DFT results

r2SCAN gives YScInN$_3$ (P3m1) (remark: without LO-TO splitting) a highest zone-center phonon of 604 cm⁻¹.
PBE predicts that rutile NbO2 (P42/mnm) (at 6 GPa) has a volume of 12 Å³ per atom. Experimentally, NbO2 (I41/a) at ambient pressure has a volume of 11.71 Å³/atom (diffraction).
LDA gives Au$_2$Ni$_2$Pd$_2$InGe (P3m1) (remark: doubtful) a density of states within about 0.4 eV of the Fermi level of 0.779 states/eV per atom.
rev-vdW-DF2 gives PtPdSe$_2$S$_2$ (P2$_1$) a shear modulus (Hill average) of 21.29 GPa and a Young's modulus (Hill average) of 55.29 GPa.
PET-OMat-S (machine-learned potential) predicts that TaSiC$_2$ (P3m1) (+1.2% biaxial strain parallel to (0001)) has an energy relative to the unstrained cell of 3.752 meV/atom and a mean in-plane stress, positive in tension of 3.934 GPa.
MACE-MPA-0 (machine-learned potential) gives MoAg (Cmmm) a shear modulus (Hill average) of 45.67 GPa, a Young's modulus (Hill average) of 126.5 GPa, a Poisson's ratio (Hill average) of 0.385, a longitudinal speed of sound in a polycrystal of 4.883 km/s, a transverse speed of sound in a polycrystal of 2.114 km/s and an elastic Debye temperature of 278.9 K.
PET-OMat-S (machine-learned potential) predicts that RuTe2 (Pa-3) (remark: without LO-TO splitting) has a highest zone-center phonon of 219 cm⁻¹. When RuTe2 (Pa-3) is measured, the highest zone-centre phonon is 247 cm⁻¹ (single crystal, 80 K, far-infrared reflectance peak).
PET-OMat-S (machine-learned potential) predicts that δ-MoN (P63mc) (-0.8% biaxial strain in the (0001) plane) has an energy relative to the unstrained cell of 2.016 meV/atom and a mean in-plane stress, positive in tension of -4.007 GPa.
PBE gives Mn$_3$S$_2$Se (I$\bar{4}$m2) (ferromagnetically ordered) (remark: doubtful) a formation energy of -0.4 eV per atom.
PBE gives NdVZn5 (Pnma) a lattice constant a of 8.451 Å, a lattice constant b of 5.293 Å and a lattice constant c of 10.87 Å.
PBEsol gives Cd$_2$HgTe$_3$ (I$\bar{4}$m2) (-0.8% biaxial strain parallel to (001)) (remark: doubtful: the gap is so narrow that the bands may be crossed or inverted) a computed band gap of 0.1 eV.
SCAN gives IrSbTe (Pca2$_1$) an electron effective mass of 0.64 electron masses.
PBE+D3(BJ) predicts that NbSeTe (P$\bar{6}$m2) has a formation energy of -0.6 eV per atom.
PET-OMat-S (machine-learned potential) gives Pd$_2$GeSi (P2$_1$/m) (+1.2% biaxial strain parallel to (001)) an energy relative to the unstrained cell of 2.445 meV/atom and a mean in-plane stress, positive in tension of 2.011 GPa.
PBEsol predicts that LaLuAl2O6 (No. 14) (lattice parameters set to YLuAl2O6 values) has a computed smallest direct gap of 3.436 eV.
PBEsol gives a nanosheet of Ga$_2$SeS (remark: doubtful) an electron affinity of 3.6 eV.
PBEsol gives Cr$_3$GaB$_4$ (Pmmm) (+2.4% biaxial strain parallel to (001)) a lattice constant a of 2.984 Å, a lattice constant b of 2.999 Å, a lattice constant c of 7.925 Å, a density of 6.297 g/cm³, a mean distance to the nearest neighbour of 1.958 Å and a strain normal to the (001) plane of -1.618 %.
PET-MAD-S 1.6 (machine-learned potential) predicts that YScGaN3 (P3m1) has a volume of 12 Å³ per atom.
SevenNet-0 (machine-learned potential) predicts that TaV$_4$N$_5$ (R$\bar{3}$m) (at 8 GPa) (remark: doubtful: it relaxed to a cell whose proportions differ from the given one's by over 8%) has a volume of 9 Å³ per atom.
LDA gives TiSi (Cmmm) (-2.4% uniaxial strain along [001], other dimensions held) a density of states within about 0.2 eV of the Fermi level of 0.548 states/eV per atom and a uniaxial stress, positive in tension of -7.114 GPa.
PET-OMat-S (machine-learned potential) predicts that NbWCN (Pmm2) (-4.5% biaxial strain in the (010) plane) (remark: without LO-TO splitting) has a highest zone-center phonon of 725 cm⁻¹.
rev-vdW-DF2 gives BaTaO$_3$ (Pm$\bar{3}$m) (-2% biaxial strain parallel to (111)) a density of states within about 0.2 eV of the Fermi level of 0.226 states/eV per atom, an energy relative to the unstrained cell of 11.24 meV/atom and a mean in-plane stress, positive in tension of -6.667 GPa.
PBEsol predicts that Pd$_3$Hg (Pm$\bar{3}$m) has a bulk modulus of 175 GPa.
PBE predicts that WMo$_3$Te$_8$ (Pmm2) has a computed band gap of 0.8 eV.
LDA predicts that CsCl-type NiGa has an elastic constant C44 of 95.43 GPa and a Poisson's ratio (Hill average) of 0.384.
vdW-DF-cx gives Mo2S3Te (Imm2) (at 4 GPa) a hole mass (harmonic mean over directions) of 2.336 m_e.
PBEsol gives HfTa2C3 (Immm) (+1.5% biaxial strain in the (001) plane) a density of states within about 0.2 eV of the Fermi level of 0.271 states/eV per atom, an energy relative to the unstrained cell of 10.41 meV/atom and a mean in-plane stress, positive in tension of 9.559 GPa.
PET-OMat-S (machine-learned potential) predicts that Hf$_2$NbVO$_8$ (Cmm2) (uniaxially strained by -3% along [100]) has an energy relative to the unstrained cell of 13.73 meV/atom and a uniaxial stress, positive in tension of -11.99 GPa.
r2SCAN predicts that InSn (P63/mmc) (remark: doubtful) has a density of states within about 0.2 eV of the Fermi level of 0.542 states/eV per atom and a mean Fermi velocity of 11.04 10⁵ m/s.
PBEsol predicts that ScTaO$_4$ (I$\bar{4}$m2) (uniaxially strained by -1.5% along [100]) has a computed band gap of 2.7 eV.
PET-MAD-S 1.6+D3(BJ) (machine-learned potential) predicts that BaCaTi$_2$O$_6$ (P4/mmm) (+1.5% biaxial strain parallel to (001)) (remark: without LO-TO splitting) has a highest zone-center phonon of 790 cm⁻¹.
LAK predicts that MnFeB$_2$ (P2$_1$/m) (+1% biaxial strain parallel to (001)) has a density of states within about 0.2 eV of the Fermi level of 0.386 states/eV per atom, a spin polarisation near the Fermi level of 0.44 % and a largest spin moment on one atom of 2.416 μB.